Calculated properties

Task: estimate the DFT-LDA result for CrFe2Ni9 (P4/mmm).
Answer: net magnetization 0.95 Bohr magnetons per atom

Q: What does HSE give for GePu (Pnma, orthorhombic)?
A: The near-Fermi-level density of states (DOS, window half-width ≈ 0.2 eV) is 0.292 states/eV per atom, the DOS spin polarization near E_F is 9.77 % and the max. atomic spin moment m_s is 5.018 Bohr magnetons.

Task: estimate the GGA-PBEsol result for S7SeSnZn7 (P3m1, trigonal).
Answer: 50th-percentile optical transition energy 5.053 eV

Q: What does MS1 give for Ag2GeMgSe4 (Ama2, orthorhombic)?
A: The absorption edge at α = 10 μm⁻¹ is 1.622 eV, the optical reflectivity at a wavelength of 589 nm is 23.68 %, the optical constant n at 589 nm is 2.748, the 589 nm extinction coefficient is 0.597, the optical constant n at 193 nm is 2.395 and the 193 nm extinction coefficient is 1.804.

Task: estimate the HSE result for phi-AgIn2 (I4/mcm) (+0.5% uniaxial strain along [110]) (remark: doubtful: the k-mesh, or the interpolation on it, may be too coarse).
Answer: E(ε) − E(0) 0.046 meV per atom and uniaxial stress (tension positive) -0.019 GPa

Q: What does r²SCAN+rVV10 give for ScIrRuB2 (I-4m2)?
A: The computed E_gap is 0.00 eV.

Task: estimate the OFR2 result for A15 Zr3Au (Pm-3n) (+3% biaxial strain in the (111) plane, other dimensions held).
Answer: near-Fermi-level density of states (DOS, window half-width ≈ 0.2 eV) 1.079 states/eV per atom

Q: What does PET-OMat-S (machine-learned potential) give for Zr6CrSb2 (P-62m)?
A: The lowest ω_opt(Γ) (< 0 if imaginary) is 72.96 1/cm.

Task: estimate the SevenNet-0+D3(BJ) (machine-learned potential) result for O2Ti (P6222, hexagonal) (relaxed from P3221).
Answer: heat of formation -2.96 eV atom⁻¹
When O2Ti (phase not stated) is measured, the formation enthalpy is -944.7 kJ/mol (298 K).

Task: estimate the r²SCAN result for ZrTiV3Fe (R3m).
Answer: average volume per atom 14.9 Å3/atom

Q: What does r²SCAN+D3(BJ) give for Cu2O3Zr (P21/m, monoclinic) (remark: doubtful)?
A: The hole effective mass m_h* harmonically averaged over directions is 3.506 m₀.

Q: What does r²SCAN+SOC give for HgTi2Zr2 (Cmmm, orthorhombic) (remark: doubtful: it includes the strain energy of another functional's geometry)?
A: The heat of formation is -0.07 eV atom⁻¹.

Q: What does r²SCAN give for GeRh2SiSr2 (P4mm, tetragonal)?
A: The computed E_gap is 0.00 eV.

Task: estimate the HSE result for NiLi2Mn2O6 (R3) (remark: doubtful).
Answer: hole effective mass m_h* harmonically averaged over directions 2.683 m₀

Q: What does HSE give for Zr2CoZn (P4/mmm) (remark: not the ground state; doubtful: the reference from which the result counts may be unsound)?
A: The heat of formation is -0.08 eV atom⁻¹.

Q: What does B1WC give for GeInP (P3m1, trigonal) (+1.5% (0001) biaxial strain, out-of-plane dimension fixed)?
A: The computed E_gap is 0.61 eV.

Task: estimate the GGA-PBEsol result for Fe2Si (P-3m1, trigonal) (uniaxial strain ε = -1.6% along [0001]).
Answer: near-Fermi-level density of states (DOS, window half-width ≈ 0.2 eV) 0.570 states/eV per atom, DOS spin polarization near E_F 53.40 %, max. atomic spin moment m_s 2.504 Bohr magnetons, magnetocrystalline anisotropy per atom (positive favours an easy axis over an easy plane) -0.047 meV per atom, uniaxial magnetocrystalline anisotropy constant K_u (positive for easy axis) -0.735 MJ/m³ and m_L (most magnetic element) 0.014 Bohr magnetons

Q: What does r²SCAN+D3(BJ) give for MoNbS4 (Pmma, orthorhombic)?
A: The average volume per atom is 18.7 Å3/atom.

Q: What does GGA-PBEsol give for CaCu5-type LaNi5?
A: The near-Fermi-level density of states (DOS, window half-width ≈ 0.2 eV) is 1.065 states/eV per atom, the DOS spin polarization near E_F is -21.47 % and the max. atomic spin moment m_s is 0.306 Bohr magnetons.

Q: What does GGA-PBEsol give for AsB (P42/mnm, tetragonal)?
A: The computed E_gap is 0.61 eV.
In experiments on AsB (zincblende, F-43m), the band gap is 1.82 eV.

Q: What does GGA-PBEsol give for Al4Fe7In (P-3m1, trigonal)?
A: The average volume per atom is 12.5 Å3/atom.

Task: estimate the r²SCANh result for Br6OsTl (R-3m, rhombohedral) (uniaxial strain ε = +1.5% along [11-20]).
Answer: net magnetization 0.00 Bohr magnetons per atom

Task: estimate the HSE06+D3 result for CH6BF4N3 (R3m, rhombohedral) (at a pressure of 3 GPa) (remark: doubtful: the pseudopotential, basis or grid may have caused an error).
Answer: average volume per atom 7.9 Å3/atom
Experiment gives CH6BF4N3 (R3m) at ambient pressure a volume of 9.73 Å³/atom (diffraction).

Q: What does HSE give for ZnIn4P4Te (R3m)?
A: The computed E_gap is 1.22 eV.

Task: estimate the DFT-LDA result for In5LaRe (P4/mmm, tetragonal).
Answer: heat of formation -0.14 eV atom⁻¹

Q: What does r²SCAN give for Sc3AlN4 (P2/m)?
A: The average volume per atom is 10.7 Å3/atom.

Task: estimate the LAK result for As2BeCs4 (R-3m, rhombohedral).
Answer: average volume per atom 44.4 Å3/atom

Q: What does DFT-LDA give for CdSnS (P3m1) (+1.2% biaxial strain in the (0001) plane)?
A: The near-Fermi-level density of states (DOS, window half-width ≈ 0.2 eV) is 0.324 states/eV per atom and the avg. Fermi velocity v_F is 6.942 10⁵ m/s.

Q: What does GW (G0W0 from PBE) give for CsGeI6Sb (P312, trigonal)?
A: The computed E_gap is 3.55 eV.

Q: What does rev-vdW-DF2 give for Mo3SSe7Ta (Pm, monoclinic)?
A: The average volume per atom is 20.5 Å3/atom.

Task: estimate the GGA-PBEsol result for CrNb2Rh (P4/mmm, tetragonal).
Answer: volumetric mass density 9.471 g/cc, mean nearest-neighbour (NN) spacing 2.658 Å, unit-cell edge length a 3.084 Å, c-axis length 6.281 Å and average of the 14 shortest interatomic distances from the Nb site 2.866 Å

Task: estimate the r²SCAN result for Mg4Mo3N8W (Imm2, orthorhombic) (-2% (001) biaxial strain).
Answer: electron effective mass m* 0.58 m₀